Relaxed structures from a DFT study of HfS2 (P-3m1) with Re on 2.08% of the Hf sites (3.1×10²⁰ cm⁻³); bulk layered crystal, periodic array of neutral dopants, at the undoped r2SCAN+rVV10 lattice

They can include metastable forms, forms that only their symmetry keeps from distorting, and reference structures, such as a clean host or a free molecule. Many lattices were held, and may come from another functional.

A doped cell (47 Hf, 1 Re and 96 S atoms, net moment 3 μB), relaxed in r2SCAN+rVV10 on the undoped crystal's lattice:
144
Lattice="7.2609 12.5762 0 -7.2609 12.5762 0 0 0 17.6403" pbc="T T T"
Re 0 0 0
Hf -1.798 3.114 0
Hf 1.798 3.114 0
Hf -3.63 6.288 0
Hf 0 6.282 0.002
Hf 3.63 6.288 0
Hf -1.821 9.435 0.002
Hf 1.821 9.435 0.002
Hf -5.463 9.462 0
Hf 5.463 9.462 0
Hf -3.665 12.576 0
Hf 0 12.576 0
Hf 3.665 12.576 0
S 0 2.011 1.42
S -1.813 5.227 1.428
S 1.813 5.227 1.428
S -3.64 8.393 1.428
S 0 8.384 1.428
S 3.64 8.393 1.428
S -1.828 11.532 1.428
S 1.828 11.532 1.428
S -5.52 11.571 1.42
S 5.52 11.571 1.42
S -3.644 14.665 1.434
S 0 14.671 1.43
S 3.644 14.665 1.434
S -1.816 17.817 1.43
S 1.816 17.817 1.43
S 0 20.976 1.434
S 0 4.189 4.444
S -1.816 7.335 4.444
S 1.816 7.335 4.444
S -3.633 10.482 4.444
S 0 10.481 4.444
S 3.633 10.482 4.444
S -5.447 13.624 4.448
S -1.816 13.625 4.446
S 1.816 13.625 4.446
S 5.447 13.624 4.448
S -3.63 16.767 4.446
S 0 16.768 4.447
S 3.63 16.767 4.446
S -1.814 19.913 4.446
S 1.814 19.913 4.446
S 0 23.058 4.448
Hf 0 0 5.883
Hf -1.815 3.143 5.88
Hf 1.815 3.143 5.88
Hf -3.631 6.288 5.878
Hf 0 6.287 5.875
Hf 3.631 6.288 5.878
Hf -5.446 9.432 5.88
Hf -1.816 9.433 5.875
Hf 1.816 9.433 5.875
Hf 5.446 9.432 5.88
Hf -3.631 12.577 5.88
Hf 0 12.577 5.878
Hf 3.631 12.577 5.88
Hf -1.815 15.72 5.88
Hf 1.815 15.72 5.88
Hf 0 18.864 5.88
S 0 2.097 7.314
S -1.815 5.241 7.311
S 1.815 5.241 7.311
S -3.63 8.384 7.311
S 0 8.384 7.307
S 3.63 8.384 7.311
S -5.445 11.528 7.314
S -1.815 11.527 7.311
S 1.815 11.527 7.311
S 5.445 11.528 7.314
S -3.63 14.672 7.313
S 0 14.672 7.313
S 3.63 14.672 7.313
S -1.816 17.816 7.313
S 1.816 17.816 7.313
S 0 20.96 7.313
S 0 4.192 10.327
S -1.816 7.336 10.328
S 1.816 7.336 10.328
S -3.63 10.48 10.327
S 0 10.481 10.328
S 3.63 10.48 10.327
S -5.445 13.625 10.326
S -1.815 13.625 10.33
S 1.815 13.625 10.33
S 5.445 13.625 10.326
S -3.63 16.768 10.33
S 0 16.768 10.333
S 3.63 16.768 10.33
S -1.815 19.912 10.33
S 1.815 19.912 10.33
S 0 23.055 10.326
Hf 0 0 11.758
Hf -1.814 3.144 11.761
Hf 1.814 3.144 11.761
Hf -3.63 6.288 11.762
Hf 0 6.288 11.76
Hf 3.63 6.288 11.762
Hf -5.445 9.433 11.761
Hf -1.815 9.432 11.76
Hf 1.815 9.432 11.76
Hf 5.445 9.433 11.761
Hf -3.631 12.576 11.761
Hf 0 12.576 11.762
Hf 3.631 12.576 11.761
Hf -1.816 15.72 11.765
Hf 1.816 15.72 11.765
Hf 0 18.865 11.765
S 0 2.095 13.192
S -1.814 5.24 13.194
S 1.814 5.24 13.194
S -3.63 8.385 13.194
S 0 8.384 13.193
S 3.63 8.385 13.194
S -5.447 11.529 13.192
S -1.816 11.528 13.194
S 1.816 11.528 13.194
S 5.447 11.529 13.192
S -3.633 14.671 13.197
S 0 14.671 13.196
S 3.633 14.671 13.197
S -1.816 17.817 13.196
S 1.816 17.817 13.196
S 0 20.964 13.197
S 0 4.177 16.207
S -1.816 7.336 16.21
S 1.816 7.336 16.21
S -3.644 10.488 16.207
S 0 10.481 16.21
S 3.644 10.488 16.207
S -5.52 13.582 16.22
S -1.828 13.62 16.212
S 1.828 13.62 16.212
S 5.52 13.582 16.22
S -3.64 16.76 16.212
S 0 16.768 16.212
S 3.64 16.76 16.212
S -1.813 19.925 16.212
S 1.813 19.925 16.212
S 0 23.142 16.22
Hf -1.821 15.717 17.638
Hf 1.821 15.717 17.638
Hf 0 18.871 17.638
